Computed values

At the HSEsol level, NaMnAs (space group P4/nmm) shows a calculated VBM–CBM gap of 1.5 eV.

At the PBE0@PBE level, RbH8InN4 (space group P4/n) (under biaxial strain of -1.5% in the (001) plane) shows a calculated VBM–CBM gap of 4.6 eV.

According to r²SCAN+D3(BJ), CsCdIBr2 (space group P4/mmm) has a calculated VBM–CBM gap of 0.9 eV.

According to DFT (PBE), GeSi2N4 (space group P21/m) (+1.5% biaxial strain in the (001) plane) has a calculated VBM–CBM gap of 3.5 eV.

According to HSE06@PBE, RbZn2BO3Br2 (space group R32) has a calculated VBM–CBM gap of 5.3 eV. As measured, it has an optical gap of 5.79 eV (UV absorption edge).

At the BLYP level, TiSi2TaC4 (space group P3m1) (+1.6% biaxial strain in the (11-20) plane) shows a calculated VBM–CBM gap of 0.0 eV.

According to HSE06@PBE, W3SeO12 (space group Pmm2) has a calculated VBM–CBM gap of 2.2 eV.

According to RPBE, Hf2ZrO6 (space group P-3m1) (at 15 GPa) has a calculated VBM–CBM gap of 3.7 eV.

At the rev-vdW-DF2 level, β-MoTe2 (ε_[010] = -1%, uniaxial) shows a calculated VBM–CBM gap of 0.0 eV. In experiments on MoTe2 (P21/m), the band gap is 0.01 eV (film, 1 layer, Arrhenius fit of resistance near charge neutrality).

According to B3LYP, CsBr (space group Pm-3m) (keeping the TlBr lattice) has a calculated VBM–CBM gap of 5.9 eV. Measurements on unstrained CsBr (CsCl type, Pm-3m) find a band gap of 7.3 eV (mostly low-temperature values).

According to HSE06@PBE, BaSi6N8 (space group Imm2) (shear strain of +1.8% between the [001] and [010] directions) has a calculated VBM–CBM gap of 4.6 eV.

According to HSE06@PBE, CaCl2 (space group Fm-3m) has a calculated VBM–CBM gap of 6.4 eV. Experiment gives CaCl2 (Pnnm) a band gap of 10.5 eV (single crystal, XPS and quantum yield).